First-principles data

Within DFT-PBEsol, a neutral Mg vacancy in BaMgAg (I4/mmm) (30-atom cell, from the pure elements) is found to have a defect formation enthalpy ΔHf of 1.00 eV.

Within EAM (force field), Ni₄PtZr (F-43m) is found to have a polycrystalline longitudinal sound velocity of 4.995 km/s, an aggregate shear-wave velocity VS of 2.481 km/s and a ΘD (elastic) of 355.5 K.

Within DFT-PBEsol, a neutral C vacancy in Ge3Si2C (P3m1) (24-atom cell) is found to have a DOS near EF (about ±0.4 eV) of 0.261 states/eV per atom.

Within DFT-PBEsol, uranium oxide tetrafluoride (R3m) is found to have a unit cell dimension a of 13.33 Å and a c of 5.794 Å. In the lab, it shows a = 13.095, c = 5.658 Å (diffraction).

Within WC, the neutral Pd self-interstitial (Pdᵢ) in Pd₄ZrHf₂Si₄ (C2/m) (33-atom simulation cell, with respect to the elemental phases) (remark: doubtful: it includes the strain energy of another functional's geometry) is found to have a defect formation enthalpy ΔHf of 2.21 eV.

Within r2SCAN+rVV10, a neutral Te-on-S antisite defect (Te_S) in Zn₂Cd₂STe₃ (Pm) (32-atom simulation cell, with respect to the elemental phases) is found to have a defect formation enthalpy ΔHf of 0.82 eV.

Ni₆Ru₂SiGe₃ (Pm) was studied in DFT-r2SCAN, where its DOS near EF (about ±0.4 eV) equals 0.621 states/eV per atom and its alloy formation enthalpy from the Pmc21 parent compounds RuNi₃Ge₂ and RuNi₃Si₂ equals -5.690 meV atom⁻¹.

The (11-20) face of Ba₄SiGe (R-3m) (11.1 Å thin film) was studied in r2SCAN+D3(BJ)-ATM, where its ionization potential equals 2.34 eV.

The (100) face of Mo₂Ti₂N₃ (I4/mmm) (6.3 Å thin film) was studied in DFT-r2SCAN, where its work function Φ equals 3.29 eV.

Within DFT-PBEsol, the (110) face of BiAg₅Mg₄ (P4/mmm) (7.1 Å thin film) is found to have a DOS near EF (about ±0.2 eV) of 0.373 states/eV per atom.

Pt at the Ni position (Pt_Ni) in NiZrSi (P4/nmm) (substituted fraction x = 1/8) was studied in DFT-r2SCAN, where its DOS near EF (about ±0.4 eV) equals 0.556 states/eV per atom.

A neutral vacant Ta site (Va_Ta) (site 1 of 2) in WTa₂Se₂Te₄ (P3m1) (supercell of 36 atoms) was studied in DFT-HSE06 (remark: doubtful: the cells may differ in a second way, such as a distortion that only some of them made, so their differences needn't come from the stated change), where its DOS near EF (about ±0.4 eV) equals 0.296 states/eV per atom.